Benchmark for Zn6Sb5 (R-3c)

Volume
- calculated, r²SCAN+rVV10: 23.4 Å³/atom
- expt.: 24.37 Å³/atom (diffraction)